First-principles data

At the r²SCAN level, S substituting for F in KFeFCl2 (space group P4/mmm) (1 in 6) shows a calculated maximum gap around the Fermi energy of 1.144 eV and a calculated energy of the lowest unoccupied state relative to the highest occupied state of 0.000 eV. According to AK13, Sc2In2GaN5 (space group Immm) has a calculated maximum gap around the Fermi energy of 1.421 eV and a calculated energy of the lowest unoccupied state relative to the highest occupied state of 1.421 eV. According to DD-PBE0, Mg3BN3 (space group P63/m) has a calculated maximum gap around the Fermi energy of 3.499 eV and a calculated energy of the lowest unoccupied state relative to the highest occupied state of 3.499 eV. At the r²SCAN level, SnSi11 (space group P31m) shows a calculated maximum gap around the Fermi energy of 0.565 eV and a calculated energy of the lowest unoccupied state relative to the highest occupied state of 0.565 eV. According to HSE06, Se_P (site 1 of 2) in SrP (space group P-62m) (1/18 substitution) has a calculated maximum gap around the Fermi energy of 0.473 eV and a calculated energy of the lowest unoccupied state relative to the highest occupied state of 0.000 eV. At the GGA-PBEsol level, Se_P (next to 1 B) in Al2BP2As (space group P3m1) (1/18 substitution) shows a calculated maximum gap around the Fermi energy of 0.894 eV and a calculated energy of the lowest unoccupied state relative to the highest occupied state of 0.000 eV. According to DD-RSH-CAM, O_F (2-fold site) in Zn2SiF8 (space group C2/m) (1/24 substitution) (remark: doubtful) has a calculated maximum gap around the Fermi energy of 8.894 eV. According to r²SCAN, P_Se (site 2 of 3) in La3MnGaSe7 (space group P63) (1/28 substitution) (remark: not the ground state) has a calculated maximum gap around the Fermi energy of 1.283 eV and a calculated energy of the lowest unoccupied state relative to the highest occupied state of 0.000 eV. According to GGA-PBEsol, neutral Cu_i in BaSrAl4O8 (space group P-31m) (42-atom supercell) has a calculated maximum gap around the Fermi energy of 2.928 eV and a calculated energy of the lowest unoccupied state relative to the highest occupied state of 0.000 eV. At the PBE0 level, Co_Cu (site 2 of 2) in Cu2NiSnO4 (space group P2/m) (25% Co doping) shows a calculated maximum gap around the Fermi energy of 1.566 eV, a calculated energy of the lowest unoccupied state relative to the highest occupied state of 1.566 eV, a net spin magnetization integrated over the cell of 6 μB and a maximum site-projected spin moment of 2.019 μB. At the HSE06 level, neutral Va_N (site 4 of 5) in Ga3Al3N5P (space group Cm) (36-atom supercell) (remark: doubtful) shows a calculated maximum gap around the Fermi energy of 0.456 eV. According to HSE06, zinc-blende CdS (space group F-43m) has a calculated maximum gap around the Fermi energy of 2.176 eV and a calculated energy of the lowest unoccupied state relative to the highest occupied state of 2.176 eV. In the lab, CdS (F-43m) shows a band gap of 2.5 eV (cubic, direct). At the LC-ωPBE level, neutral Ti_Ge (site 2 of 2) in HfTiGe2O8 (space group Imm2) (24-atom supercell) shows a calculated maximum gap around the Fermi energy of 9.214 eV and a calculated energy of the lowest unoccupied state relative to the highest occupied state of 9.214 eV. At the LDA level, Mg_Al in InGa3Al2N6 (space group C222) (1/4 substitution) shows a calculated maximum gap around the Fermi energy of 1.918 eV and a calculated energy of the lowest unoccupied state relative to the highest occupied state of 0.000 eV. According to evGW0@r2SCAN, Ge_P (6-fold site) in CsRbAuP (space group Amm2) (1/8 substitution) has a calculated maximum gap around the Fermi energy of 1.056 eV and a calculated energy of the lowest unoccupied state relative to the highest occupied state of 1.056 eV. According to vdW-DF3-opt2, As_S (4-fold site) in a sheet of HRhS2 (1/16 substitution) has a calculated maximum gap around the Fermi energy of 0.209 eV and a calculated energy of the lowest unoccupied state relative to the highest occupied state of 0.000 eV. At the r²SCAN level, F_N in pyrite-type GeN2 (12.5% F doping) shows a calculated maximum gap around the Fermi energy of 2.324 eV and a calculated energy of the lowest unoccupied state relative to the highest occupied state of 2.324 eV. According to GGA-PBEsol, Cd substituting for Zn in Cu2ZnSnO4 (space group C2/m) (1 in 4) has a calculated maximum gap around the Fermi energy of 0.321 eV and a calculated energy of the lowest unoccupied state relative to the highest occupied state of 0.321 eV. At the HSE12 level, MnS2O6F2 (space group P-3) shows a calculated maximum gap around the Fermi energy of 6.827 eV, a calculated energy of the lowest unoccupied state relative to the highest occupied state of 6.827 eV and a maximum site-projected spin moment of 4.491 μB. According to evGW0@r2SCAN, LaTaO4 (space group Cmc21) has a calculated maximum gap around the Fermi energy of 5.592 eV and a calculated energy of the lowest unoccupied state relative to the highest occupied state of 5.592 eV. According to GGA-PBEsol, Mg_Cu in TlCuHfSe3 (space group Cmcm) (1/6 substitution) has a calculated maximum gap around the Fermi energy of 0.610 eV and a calculated energy of the lowest unoccupied state relative to the highest occupied state of 0.000 eV. At the DD-PBE0 level, a neutral V vacancy in SrHfV2O8 (space group P-1) (36-atom cell) shows a calculated maximum gap around the Fermi energy of 4.106 eV, a calculated energy of the lowest unoccupied state relative to the highest occupied state of 4.106 eV, a net spin magnetization integrated over the cell of 1 μB and a maximum site-projected spin moment of 0.336 μB. At the DD-r2SCANH level, Mo_Ta in wolframite-type ScTaO4 (space group P2/c) (1/4 substitution) (remark: doubtful) shows a calculated maximum gap around the Fermi energy of 2.703 eV. According to LDA, Ir_Nb (6-fold site) in Dion–Jacobson layered perovskite CsSr2Nb3O10 (1/6 substitution) (remark: doubtful: the moment doesn't fit the electron count, so bands are partly filled on this k-mesh) has a calculated maximum gap around the Fermi energy of 0.430 eV and a calculated energy of the lowest unoccupied state relative to the highest occupied state of 0.000 eV. According to DD-RSH-CAM, Mn_Cu in SrCuF4 (space group I4/mcm) (1/4 substitution) (remark: doubtful) has a calculated maximum gap around the Fermi energy of 9.000 eV. According to HISS, neutral Va_Te (site 3 of 4) in Sb4SSeTe4 (space group R3m) (40-atom supercell) has a calculated maximum gap around the Fermi energy of 0.328 eV and a calculated energy of the lowest unoccupied state relative to the highest occupied state of 0.328 eV. According to HSE06, open-framework Si (Si24) has a calculated maximum gap around the Fermi energy of 1.025 eV and a calculated energy of the lowest unoccupied state relative to the highest occupied state of 1.025 eV. In the lab, it shows a band gap of 1.29 eV (powder, optical absorption edge). According to GGA-PBEsol, Sb substituting for S (6-fold site) in Mg6ZrS8 (space group I4/mmm) (1 in 16) has a calculated maximum gap around the Fermi energy of 0.996 eV and a calculated energy of the lowest unoccupied state relative to the highest occupied state of 0.000 eV. According to HSE06, Hg_In (site 2 of 2) in KInCl3 (space group R-3) (1/8 substitution) has a calculated maximum gap around the Fermi energy of 2.155 eV and a calculated energy of the lowest unoccupied state relative to the highest occupied state of 0.000 eV. According to HSE06, Al_Ga in Ba2InGaO5 (space group Ima2) (1/4 substitution) has a calculated maximum gap around the Fermi energy of 3.079 eV and a calculated energy of the lowest unoccupied state relative to the highest occupied state of 3.079 eV. According to DD-PBE0, NaBaHgSb (space group F-43m) has a calculated maximum gap around the Fermi energy of 0.968 eV and a calculated energy of the lowest unoccupied state relative to the highest occupied state of 0.968 eV. According to DD-RSH-CAM, MgCd4S5 (space group I-4m2) has a calculated maximum gap around the Fermi energy of 3.109 eV and a calculated energy of the lowest unoccupied state relative to the highest occupied state of 3.109 eV.